{"formula": "modified-fluorite ruthenium(IV) oxide", "xc": "DFT (LDA)", "density of states within about 0.4 eV of the Fermi energy [states/eV per atom]": 0.548}
{"formula": "SO₃ (sulphur trioxide)", "sg": "P2₁/c", "xc": "HISS", "theoretical largest spacing between adjacent energy levels near the Fermi level [eV]": 8.660, "theoretical HOMO-LUMO gap [eV]": 8.660}
{"formula": "Ba₂Mg₆Ga₃", "sg": "P31m", "case": "neutral Mg-on-Ba antisite defect, simulation box of 33 atoms", "xc": "HSEsol", "remark": "doubtful: the cell's symmetry or starting geometry may have kept it from a lower structure", "density of states within about 0.4 eV of the Fermi energy [states/eV per atom]": 0.507}
{"formula": "hexagonal YH₃O₃", "sg": "P6₃/m", "xc": "DFT-PBEsol", "E_f [eV atom⁻¹]": -2.04, "experimental value": "formation enthalpy -337.6 kcal/mol, or -2.091 eV/atom (298 K)"}
{"formula": "NiSiP2", "sg": "P3m1", "case": "(11-20) surface, 5.2 Å film", "xc": "HSE03", "remark": "doubtful: it includes the strain energy of another functional's geometry", "surface energy γ [J/m^2]": 0.90}
{"formula": "Pd3AuBi2Sb6", "sg": "R-3", "case": "P substituting for Bi, 1 in 8", "xc": "DFT (r2SCAN)", "density of states within about 0.4 eV of the Fermi energy [states/eV per atom]": 0.376}
{"formula": "TiSnTaS₆", "sg": "Cm", "xc": "vdW-DF-cx", "density of states within about 0.4 eV of the Fermi energy [states/eV per atom]": 0.330}
{"formula": "Mg₂AgInS₄", "sg": "Cm", "xc": "hybrid DFT (HSE06)", "theoretical VBM–CBM gap [eV]": 1.72}
{"formula": "orthorhombic BFO", "xc": "r²SCAN+rVV10", "remark": "not the ground state", "mean atomic volume [Å³/atom]": 12.0, "experimental value": "BiFeO3 (R3c): volume 12.36 Å³/atom (296 K, diffraction)"}
{"formula": "Zr₃GeO₈", "sg": "I4̄2m", "case": "Ir-on-Ge substitution, 1 of 4 replaced", "xc": "DFT-PBEsol", "substitution energy [eV]": 5.46}
{"formula": "MoP2", "sg": "Cmc21", "case": "(100) surface, 7.8 Å film", "xc": "HISS", "density of states within about 0.2 eV of the Fermi energy [states/eV per atom]": 0.361}
{"formula": "HfRhAl", "sg": "Pnma", "xc": "DFT-PBEsol", "E_f [eV atom⁻¹]": -0.84}
{"formula": "La₂Rh₄GaAs₃", "sg": "C222", "xc": "hybrid DFT (HSE06)", "density of states within about 0.4 eV of the Fermi energy [states/eV per atom]": 0.459}
{"formula": "MoO₂ (molybdenum dioxide)", "case": "slab cut parallel to the (110) plane, thickness of about 10 Å, with substitution of the outermost O by S", "xc": "HISS", "theoretical VBM–CBM gap [eV]": 0.00}
{"formula": "W₃VS₅Se₃", "sg": "P3m1", "case": "neutral W vacancy (site 2 of 3), simulation box of 36 atoms", "xc": "r²SCAN+D3(BJ)", "average outward movement of the atoms coordinating the defect site [Å]": 0.031, "maximum host-atom displacement [Å]": 0.321}
{"formula": "ordered In₀.₆Al₀.₄N", "sg": "I4̄m2", "case": "neutral Al vacancy, simulation box of 50 atoms", "xc": "DFT (r2SCAN)", "total spin moment ms of the cell [μB]": 3, "maximum site-projected spin moment [μB]": 0.517}